Simulation summary

BFe14Y2 [P4_2/mnm, No. 136] by r2SCAN+D4 -> E_f -0.09 eV/atom
FeGdO3 [Pnma, No. 62] by rev-vdW-DF2 -> c33 261 GPa, c44 80.0 GPa, c66 104 GPa
La4FeSb2S10 [Pbcm] by r2SCANh -> cell volume per atom 22.8 Å3/atom [observed: volume 22.43 Å³/atom (293 K, diffraction)]
Rb(H2SeO3)(HSeO3) [P212121] by r2SCAN+D4 -> cell volume per atom 13.5 Å3/atom [observed: volume 13.84 Å³/atom (diffraction)]
BiITe [P3m1, No. 156], on the r2SCAN+rVV10 structure by QSGW -> calculated direct band gap 2.06 eV [observed: BiITe (P-3m1): band gap 0.38 eV]
beta-NaFeO2-type GaLiS2 by PBE+D3 -> calculated direct band gap 3.12 eV [observed: band gap 4.15 eV]
defect chalcopyrite HgIn2Se4 by BEEF-vdW -> lattice parameter along the a axis 6.074 Å, cell length c 11.851 Å [observed: a = 5.752 Å (tetragonal)]
B3Ba5FO9 [Pnma, No. 62], on the r2SCAN structure by LC-ωPBE -> calculated Eg 11.11 eV [observed: optical gap 5.42 eV (orthorhombic, Sr5(BO3)3F type, single crystal, 80 K, optical absorption)]